First-principles data

1. ordered Hf0.5Zr0.5O2 (space group No. 115), Sb_Zr center, site fraction 1/4: PW91 total spin moment per cell 1 Bohr magnetons, largest on-site spin moment 0.218 Bohr magnetons
2. Ta3NbO10 (space group Pm), neutral O vacancy (site 8 of 10), 28-atom cell: HSE06@PBE calculated max. energy gap near E_F 3.296 eV, calculated energy of the lowest unoccupied state relative to the highest occupied state 1.521 eV
3. TiIrO4 (space group No. 65), (010) surface plane, film thickness 6.5 Å: PBEsol E_surf 0.93 J/m2
4. ordered Ga0.8Al0.2P (space group No. 44), (100) surface plane, film thickness 3.9 Å: r2SCAN+D3(BJ) electron affinity (EA) 3.65 eV
5. InTe (space group No. 194): PBE+D3(BJ) atomic volume 35.4 Å³ per atom; vs observed: InTe (Fm-3m): volume 29.22 Å³/atom (diffraction)
6. rock-salt ZnO (space group Fm-3m), (001) surface, 10.7 Å film: HSE06@PBE calculated band gap E_g 2.53 eV; vs observed: bulk ZnO (adamantine, P63mc): band gap 3.3 eV (300 K)
7. TiCrI6 (space group No. 146), freestanding sheet, 2L: PBE+D3(BJ) work function 4.72 eV
8. Co3PdSi4 (space group R3): SevenNet-0 (machine-learned potential) atomic volume 11.8 Å³ per atom